Calculated properties

Within hybrid DFT (HSE06), Sr5AuBi3 in P63/mcm is found to have a calculated band-gap energy of 0.00 eV.
HfTi2Nb3 in Cmmm was studied in DFT (PBEsol), where its V/N equals 17.8 Å3/atom.
YZr3Rh3PtSb4 in R3m was studied in DFT (r2SCAN), where its calculated Kane energy E_P of the lowest direct interband transition equals 0.10 eV.
Ti11Fe25Ge12 in P4/mmm was studied in DFT (r2SCAN) (remark: the magnetic order is undecided), where its maximum atomic magnetic moment μ_max equals 2.97 μB, its saturation magnetisation μ_0M_s equals 0.08 T, its absolute spin polarisation at the Fermi level equals 81 % and its energy gain of the FM state over the most stable alternative spin configuration equals 0.0 meV per magnetic atom.
LiHg2 in P6222 was studied in DFT (r2SCAN), where its hyperbolic bandwidth equals 0.00 eV, its metric chroma (C*) equals 7, its lightness in CIE L*a*b* colour space equals 89, its a* equals -1, its CIELAB yellow-blue coordinate b* equals 7 and its minimum ħω_p over polarizations equals 5.07 eV.
Within DFT (r2SCAN), Y4P2S in R-3m is found to have a D_calc of 4.34 g/cc, an energy relative to the most stable decomposition products of 48 meV per atom, an energy of cohesion of 5.48 eV/atom and a N(E_F) of 0.42 per eV per atom.
Within anisotropic Eliashberg theory in r2SCAN, LiMgTi2TaC2O3 in R3m is found to have an anisotropic Eliashberg T_c (r2SCAN) of 0.6 K.
Within hybrid DFT (HSE06), magnesium orthostannate in Pbam is found to have a calculated band-gap energy of 4.70 eV.
Within Boltzmann equation in r2SCAN+U, Cu6In5AlO12 in P-31m (temperature: 300, grain: 50) is found to have an average lattice thermal conductivity at 300 K from the Boltzmann transport equation with r2SCAN+U of 15.40 W m⁻¹ K⁻¹, a minimum over directions of the lattice thermal conductivity κ_l at 300 K from Boltzmann transport using r2SCAN with a Hubbard U correction of 13.84 W m⁻¹ K⁻¹, a ratio of κ_ph along the most conductive direction to that along the least conductive (300 K, Boltzmann equation, r²SCAN+U) of 1.17, a r2SCAN+U BTE mode-averaged phonon linewidth normalized by frequency at 300 K of 1.25 %, a wave-like tunneling fraction of the lattice thermal conductivity at 300 K from the Boltzmann transport equation with r2SCAN+U of 2.83 % and an average lattice thermal conductivity at 300 K for a grain size of 50 nm (r2SCAN+U) of 6.0 W m⁻¹ K⁻¹.
Within hybrid DFT (HSE06), ThHfZr4Ge2O16 in P2 (temperature: 300) is found to have a lattice thermal conductivity (LTC) along the highest-LTC direction, HSE06-BTE, 300 K of 2.64 W m⁻¹ K⁻¹, a mean phonon thermal conductivity κ_ph at 300 K for isotopically pure material (Boltzmann transport, HSE06) of 2.20 W m⁻¹ K⁻¹, a fraction of the scattering of heat-carrying phonons arising from four-phonon (4ph) processes in an HSE06 Boltzmann transport calculation at 300 K of 13.6 %, a κ-weighted median phonon MFP (HSE06, BTE, 300 K) of 4.0 nm, a κ_L along a at 300 K (HSE06, BTE) of 2.64 W m⁻¹ K⁻¹ and a b-axis lattice thermal conductivity at 300 K (HSE06, phonon BTE) of 2.37 W m⁻¹ K⁻¹.
Within DFT (r2SCAN), Y2Pt3Al5 in Cmc21 is found to have an enthalpy of formation of -1.09 eV/atom.
A (100)-oriented surface of nitrogen trifluoride in P213 was studied in r2SCAN+rVV10, where its ionization energy equals 8.87 eV.
Ti2Mo2CN3 in P63/mmc was studied in DFT (r2SCAN), where its shear elastic modulus equals 211 GPa and its modulus of elasticity equals 521 GPa.
Pt2TiO6 in Pmn21 was studied in Boltzmann equation in r2SCAN+U, where its wave-like tunneling fraction of the lattice thermal conductivity at 300 K from the Boltzmann transport equation with r2SCAN+U equals 3.15 %, its ratio of κ_ph along the most conductive direction to that along the least conductive (300 K, Boltzmann equation, r²SCAN+U) equals 2.98, its minimum over directions of the lattice thermal conductivity κ_l at 300 K from Boltzmann transport using r2SCAN with a Hubbard U correction equals 7.57 W m⁻¹ K⁻¹, its r2SCAN+U BTE mode-averaged phonon linewidth normalized by frequency at 300 K equals 2.16 % and its average lattice thermal conductivity at 300 K from the Boltzmann transport equation with r2SCAN+U equals 13.58 W m⁻¹ K⁻¹.
Cs5AgNi2Al2O10 in Fmm2 was studied in r2SCAN+U, where its enthalpy of formation equals -1.75 eV/atom.
Within DFT-LDA, InPS4 in I-4 is found to have a V/N of 22.6 Å3/atom. In experiments on it, the volume is 23.87 Å³/atom (diffraction).
CdZnGe2O6 in R3 (temperature: 300, bands: hse06, carriers: electrons, doping: 19) was studied in derived from HSE06 and from r2SCAN's bands fitted to HSE06's (with spin-orbit coupling), where its calculated band gap in the presence of spin-orbit coupling equals 3.19 eV.
Within DFT (r2SCAN), KNa5(PO4)2 in P21 is found to have an ε(0) of 4.8.
Within r2SCAN+rVV10, NbO2I in Ama2 is found to have a D_calc of 5.41 g/cc, an energy relative to the most stable decomposition products of -20 meV per atom and an energy of cohesion of 5.71 eV/atom.
Ba3BiAu3F3 in R-3m was studied in optB86b-vdW, where its net magnetization equals 0.00 μB/atom.
Within DFT (r2SCAN), Cs5Ta2Nb3O10F10 in Pc is found to have an ε(0) of 23.5.
Within DFT (r2SCAN), LaPdAs in P63/mmc is found to have a D_calc of 7.90 g/cc, an energy relative to the most stable decomposition products of -51 meV per atom, an energy of cohesion of 5.03 eV/atom and a N(E_F) of 0.12 per eV per atom.
Within r2SCAN, at 300 K with vibrations, L12 Ni3Sn in Pm-3m is found to have an equilibrium volume at 300 K (r2SCAN + phonons) of 12.70 Å3/atom. Experiment gives it a volume of 13.03 Å³/atom (diffraction).
Within DFT (r2SCAN), CuZn2GaSe4 in P-42m is found to have a net magnetization of 0.00 μB/atom.